TiZr3C3 [R3m] by PET-MAD-S 1.6 (machine-learned potential) => volume per atom 14.3 Å³ per atom
ordered Sn0.75Si0.25 [Imm2], under an applied pressure of 0.5 GPa by GFN1-xTB (tight binding) (remark: doubtful: this method may have relaxed the cell to another structure than the given one) => volume per atom 28.9 Å³ per atom
Cs4RbAgO2Se [P4/mmm] by SOGGA11 => volume per atom 46.1 Å³ per atom
Mg2Zn5S5Se2 [Cm] by GGA-PBEsol => volume per atom 21.0 Å³ per atom
BaSiBr6 [Fm-3m] by GGA-PBEsol => volume per atom 42.0 Å³ per atom
CoPtNi6 [P-6m2] by r2SCAN meta-GGA => volume per atom 11.3 Å³ per atom
RuRhCo2Al4 [I4/mmm], -1.5% isotropic strain within the (001) plane by r2SCAN meta-GGA => volume per atom 12.0 Å³ per atom
Hf2ZrSnO8 [I-42m] by GGA-PBEsol => volume per atom 11.1 Å³ per atom
C18H12ClN3O3 [P-1] by HSE06+D3 => volume per atom 10.3 Å³ per atom [measured: volume = 10.51 Å³/atom (293 K, diffraction)]
ZrGa2F8 [C2/m] by HSE06 hybrid DFT => volume per atom 14.5 Å³ per atom
InZnBi [Cm] by GGA-PBEsol => volume per atom 24.8 Å³ per atom
rutile niobium dioxide [P42/mnm] by HSE06 hybrid DFT => volume per atom 11.6 Å³ per atom [measured: NbO2 (I41/a): volume = 11.71 Å³/atom (diffraction)]
NiCuIn2 [P-6m2] by r2SCAN meta-GGA => volume per atom 16.8 Å³ per atom
D022 TaPd3 [I4/mmm] by mBEEF => volume per atom 14.9 Å³ per atom [measured: volume = 15.01 Å³/atom (diffraction)]
TaMoW6 [Cmmm] by GGA-PBEsol => volume per atom 15.8 Å³ per atom
hexachlorobenzene (C6Cl6) by r2SCAN+D3(BJ)-ATM => volume per atom 18.5 Å³ per atom
BaOsN3 [Pmc21] by mBEEF => volume per atom 19.5 Å³ per atom
C6N6O3 [P21/c], under an applied pressure of 6 GPa by rVV10 => volume per atom 10.4 Å³ per atom [measured: C6N6O3 (P21/c) at ambient pressure: volume = 13.90 Å³/atom (293 K, diffraction)]
Ga3AlP2SbAs [P1] by GGA-PBEsol => volume per atom 22.7 Å³ per atom
UBi2O6 [P-3m1], +2% isotropic strain within the (0001) plane by r2SCAN meta-GGA => volume per atom 14.2 Å³ per atom
Ti2VTe4 [P-1] by r2SCAN meta-GGA (remark: doubtful) => volume per atom 25.1 Å³ per atom
Tl4MnSnF12 [R-3m], +0.5% biaxial strain in the (0001) plane by r2SCAN meta-GGA => volume per atom 17.4 Å³ per atom
B2 RhFe by r2SCAN meta-GGA => volume per atom 13.4 Å³ per atom [measured: volume = 13.41 Å³/atom (diffraction)]
BaSrCa2As2O [I4mm] by GGA-PBEsol => volume per atom 25.1 Å³ per atom
Cr4RuIr4 [Imm2] by HSE06 hybrid DFT => volume per atom 12.9 Å³ per atom
NiZrGeAs [P4/nmm], under an applied pressure of 2 GPa by MACE-MPA-0 (machine-learned potential) => volume per atom 16.1 Å³ per atom
Sr2RuRhO6 [R-3] by r2SCAN meta-GGA => volume per atom 12.2 Å³ per atom
Sr3MoO6 [P21/c], at 2 GPa by GGA-PBEsol => volume per atom 14.2 Å³ per atom
MnZnF4 [P21212] by r2SCAN meta-GGA => volume per atom 12.1 Å³ per atom
SrCu2GeSb2 [P-3m1], +2% isotropic strain within the (0001) plane by HSE06 hybrid DFT => volume per atom 23.4 Å³ per atom
BaRu2Ge2 [Fddd] by GGA-PBEsol => volume per atom 21.0 Å³ per atom
CdS [R3m], at 6 GPa by Stillinger-Weber (force field) => volume per atom 22.8 Å³ per atom [measured: CdS (F-43m) at ambient pressure: volume = 24.81 Å³/atom (diffraction)]